Compound & Space group & experimental value & Functional & Remark & Volume [Å3/atom] \\
\hline
ordered Cs0.5KNa0.5AuAs & Pm, No. 6 & - & SevenNet-l3i5 (machine-learned potential) & doubtful: it relaxed to a cell whose proportions differ from the given one's by over 8% & 31.6 \\
PbSnSTe & Cm & - & PBEsol & - & 28.4 \\
Sr4Al5Ga & Amm2 & - & PET-OMAD-S (machine-learned potential) & - & 28.5 \\
BeMgSi2As3P & P1, No. 1 & - & HSE06 & - & 20.4 \\
GaAgCa2Se4 & I-42m, No. 121 & - & PET-OMat-S (machine-learned potential) & - & 30.7 \\
MoNb2Se6 & C2/m, No. 12 & - & r2SCAN+D3(BJ) & - & 21.8 \\
AlNaSe2 & I-42d, No. 122 & AlNaSe2 (C2/c): volume = 24.88 Å³/atom (diffraction) & PET-OMAD-S+D3(BJ) (machine-learned potential) & - & 24.2 \\
Pb3STeSe & C2, No. 5 & - & PET-MAD-S 1.6 (machine-learned potential) & - & 30.5 \\
SnScO2 & R-3m, No. 166 & - & r²SCAN & - & 14.9 \\
CuNbTe2 & P21/m, No. 11 & - & r2SCAN+SOC & - & 22.7 \\
SrCsSb & P4/nmm, No. 129 & - & r²SCAN & - & 48.4 \\
Pd2NiSiGe3 & Cm & - & MACE-MPA-0 (machine-learned potential) & - & 16.2 \\
CuInTlCl2Br2 & Cmcm, No. 63 & - & PET-OMAD-S (machine-learned potential) & - & 25.3 \\
Cd3Zn2S5 & Imm2 & - & PBEsol & - & 22.3 \\
Cd3ZnCa3 & Imm2, No. 44 & - & PET-MAD-S 1.6 (machine-learned potential) & - & 26.9 \\
AuW3 & Fm-3m, No. 225 & - & MACE-MPA-0 (machine-learned potential) & - & 16.7 \\
TaHfSeTe3 & Pm, No. 6 & - & rVV10 & - & 28.3 \\
Cd8Mg & I4/mmm, No. 139 & - & HISS & - & 21.8 \\
Ag3Ca3PSb2 & P-62m, No. 189 & - & PET-OMat-S (machine-learned potential) & - & 23.8 \\
B3 beryllium sulphide & - & - & PBEsol & - & 14.2 \\
AsTe & C2/m, No. 12 & - & rVV10 & - & 28.4 \\
Cu4Au2Pt3 & C2/m, No. 12 & - & PBEsol & - & 13.9 \\
Cu2K2Cs8O4TeS & I4/mmm, No. 139 & - & HSE06 & - & 35.2 \\
Zn2CaCs2S4 & C2/m, No. 12 & - & r2SCAN+SOC & - & 26.7 \\